Simulation summary

formula	space group	theory	formation energy [eV/atom]	measured
pyrite-type OsSe2	-	PBEsol	-0.24	formation enthalpy -120.1 kJ/mol, or -0.4149 eV/atom (298.15 K)
monoclinic Bi2O3	-	MACE-MPA-0 (a learned potential that was trained on PBE), at its own relaxed structure and not DFT's	-1.18	formation enthalpy -573.9 kJ/mol
rutile FeF2	P42/mnm	OFR2	-1.97	formation enthalpy -711.3 kJ/mol (298 K)
C15 LaRu2	-	vdW-DF3-opt2	-0.11	-
rock-salt BaS	Fm-3m	MACE-MPA-0 (a learned potential that was trained on PBE), at its own relaxed structure and not DFT's	-2.08	formation enthalpy -460 kJ/mol (298 K)
alpha-Mg3Bi2	P-3m1, No. 164	PBEsol	-0.24	formation enthalpy -126.8 kJ/mol
monoclinic Sn2P2Se6	P2_1/c, No. 14	BEEF-vdW	-0.26	-
MgCr2O4	Fd-3m	revTPSS	-2.29	formation enthalpy -1784.1 kJ/mol (298 K)
AuCu3-type YPt3	-	BLYP	-1.08	formation enthalpy -347.6 kJ/mol (direct synthesis calorimetry)
cubic perovskite KMgF3	-	r2SCANh	-3.61	-
orthorhombic SrBi2Nb2O9	-	PBEsol	-2.36	-
V5Si3	I4/mcm	SCAN	-0.59	formation enthalpy -0.51 eV/atom (298 K)
CaC2-type KO2	-	BLYP	-0.92	formation enthalpy -283 kJ/mol (298 K)
LaNi	Cmcm	BEEF-vdW, with its ensemble's spread	-0.36	formation enthalpy -49.6 kJ/mol (CrB type)
iridarsenite (IrAs2)	-	r2SCANh	-0.62	-
monoclinic KYbSiS4	P2_1, No. 4	vdW-DF3-opt2	-1.33	-